Computed values

formula & symmetry & case & functional & remark & result & experiment \\
\hline
Ga2Al2P3Cl3 & - & (100) film, about 10 Å thick (on the ordered crystal's own axes) & HSE06@PBE & - & calculated VBM–CBM gap 2.07 eV & - \\
monoclinic Ga$_{2}$Te$_{3}$ & Cc & (010) face, 14.2 Å thick & RPBE & doubtful: it includes the strain energy of another functional's geometry & γ$_{surf}$ 0.26 J/m^2 & - \\
rhombohedral ordered Ga$_{0.5}$Al$_{1.5}$O$_{3}$ & R3 & point defect Sn$_{\mathrm{Al}}$ (site 2 of 3), 8.33% Sn doping & PBE+D3(BJ) & - & total magnetization of the cell 0.926 μ_B; largest local spin magnetic moment μ$_{spin}$ 0.631 μ_B & - \\
tetragonal Ru$_{2}$HgSi & P4/mmm & point defect V$_{\mathrm{Ru}}^{0}$, simulation box of 32 atoms & GGA-PBEsol & - & density of states N(E) averaged over approximately E$_{F}$ ± 0.4 eV 0.841 states/eV per atom & - \\
cristobalite-type BAsO$_{4}$ & - & point defect B$_{\mathrm{As}}^{0}$, simulation box of 30 atoms & GGA-PBEsol & - & total magnetization of the cell 2 μ_B; largest local spin magnetic moment μ$_{spin}$ 0.315 μ_B & - \\
L21 Co$_{2}$ZnGe & - & (110) face, 6.0 Å thick & GGA-PBEsol & - & mean nearest-neighbour distance 2.409 angstrom; film thickness measured between the outermost atomic centers 4.548 angstrom; minimum nearest-neighbour distance 2.358 angstrom & - \\
orthorhombic Hf$_{2}$TiCN$_{2}$ & Imm2 & (010) face, 11.3 Å thick & MACE-MPA-0 (machine-learned potential) & - & γ$_{surf}$ 1.56 J/m^2 & - \\
Mo4S7Se & Pm & Cr substituting for Mo (site 3 of 4), 1 in 8 & GGA-PBEsol & doubtful: it includes the strain energy of another functional's geometry & substitution energy E$_{sub}$ 0.83 eV & - \\
zinc-blende CdO & - & (110) face, 14.6 Å thick & r2SCAN+D4 & - & electron affinity χ 5.32 eV & - \\
CoRu & R-3m & (11-20) surface, 6.4 Å film & GGA-PBEsol & - & γ$_{surf}$ 2.98 J/m^2 & - \\
rhombohedral CdSnAs$_{2}$ & R$\bar{3}$m & (11$\bar{2}$0) face, 6.0 Å thick & r2SCAN meta-GGA & - & E$_{vac}$ − E$_{F}$ 4.59 eV & - \\
trigonal In$_{3}$PbAl$_{8}$ & P$\bar{3}$m1 & - & GGA-PBE & - & density of states N(E) averaged over approximately E$_{F}$ ± 0.4 eV 0.453 states/eV per atom & - \\
Cd3SSeTe & Cm, no. 8 & (010) face, 4.4 Å thick film & DFT-LDA & - & calculated VBM–CBM gap 2.00 eV & - \\
hexagonal ordered Ta$_{0.5}$Nb$_{0.5}$C & P$\bar{6}$m2 & (11$\bar{2}$0) face, 7.3 Å thick & GGA-PBE & doubtful: it includes the strain energy of another functional's geometry & γ$_{surf}$ 2.41 J/m^2 & - \\
tetragonal WS$_{2}$O & P4/mmm & - & SCAN & - & density of states N(E) averaged over approximately E$_{F}$ ± 0.4 eV 0.290 states/eV per atom & - \\
monoclinic ordered Hf$_{0.5}$Zr$_{0.5}$O$_{2}$ & P2$_{1}$/m & point defect N$_{\mathrm{O}}$ (site 4 of 4), 6.25% N doping & GGA-PBEsol & - & total magnetization of the cell 0.999 μ_B; largest local spin magnetic moment μ$_{spin}$ 0.421 μ_B & - \\
monoclinic ordered Mg$_{0.5}$Zn$_{0.5}$O & Cm & - & HSE06@PBE & - & calculated direct band gap 3.579 eV & Mg0.5Zn0.5O (alloy, P63mc): band gap 4.5 eV (film) \\
AlNbO4 & Pbcn & (010) surface, 16.9 Å film & PBE0 & - & calculated direct band gap 4.991 eV & - \\
cubic Cs$_{2}$GeF$_{6}$ & Fm$\bar{3}$m & (110) face, 9.7 Å thick & GGA-PBE & - & IP 8.04 eV & - \\
tetragonal ordered MgSn$_{0.5}$Si$_{0.5}$N$_{2}$ & I$\bar{4}$ & (100) face, 11.8 Å thick & revPBE & - & electron affinity χ 4.65 eV & - \\
orthorhombic ordered Sc$_{0.8}$In$_{0.2}$N & Immm & - & rev-vdW-DF2 & - & electron effective mass 0.31 m₀ & - \\
monoclinic HfSSe & P2/m & two-dimensional crystal, 1L & DFT-LDA & - & calculated direct band gap 0.671 eV & - \\
orthorhombic AuCuSb & Pmm2 & - & PBE+D3 & - & density of states N(E) averaged over approximately E$_{F}$ ± 0.4 eV 0.335 states/eV per atom & - \\
tetragonal Pt$_{3}$Fe & P4/mmm & point defect Al$_{\mathrm{Fe}}$, 1/8 substitution & DFT-LDA & - & lattice parameter a 3.844 angstrom; lattice parameter c 3.813 angstrom; average distance from the impurity site to the 12 nearest atoms 2.718 angstrom; change in average atomic volume 0.329 % & - \\
trigonal PtSeTe & P3m1 & - & GGA-PBEsol & - & volume per atom 21.8 Å3/atom & - \\
monoclinic Pb$_{7}$S$_{6}$Se & C2/m & (100) face, 8.6 Å thick & DFT-LDA & - & IP 4.92 eV & - \\
trigonal ordered Sn$_{0.2}$Si$_{0.8}$C & P3m1 & point defect V$_{\mathrm{C}}^{0}$ (site 3 of 5), simulation box of 30 atoms & HSEsol & doubtful: the moment doesn't fit the electron count, so bands are partly filled on this k-mesh & calculated largest energy gap near the Fermi level 1.287 eV; calculated occupied-unoccupied gap 0.000 eV; total magnetization of the cell 1.333 μ_B; largest local spin magnetic moment μ$_{spin}$ 0.147 μ_B & - \\
rock-salt RbBr & - & point defect S$_{\mathrm{Br}}$, 12.5% S doping & WC & - & total magnetization of the cell 1 μ_B; largest local spin magnetic moment μ$_{spin}$ 0.849 μ_B & - \\
Rb3NbO8 & I-42m & - & HSE06@PBE & - & calculated largest energy gap near the Fermi level 5.098 eV; calculated occupied-unoccupied gap 5.098 eV & - \\
monoclinic ordered Zn$_{0.4}$Cd$_{0.6}$S$_{0.6}$Se$_{0.4}$ & Cm & - & Stillinger-Weber (force field) & - & B$_{0}$ 65 GPa & - \\
tetragonal HfThSi$_{2}$O$_{8}$ & I$\bar{4}$m2 & point defect V$_{\mathrm{Si}}^{0}$ (site 1 of 2), simulation box of 36 atoms & AM05 & - & calculated largest energy gap near the Fermi level 2.799 eV; calculated occupied-unoccupied gap 2.799 eV & - \\
rock-salt BaTe & Fm$\bar{3}$m & (110) face, 5.0 Å thick & GGA-PBE & - & electron affinity χ 2.11 eV & BaTe (cubic, Fm-3m): electron affinity 1.43 eV (298 K) \\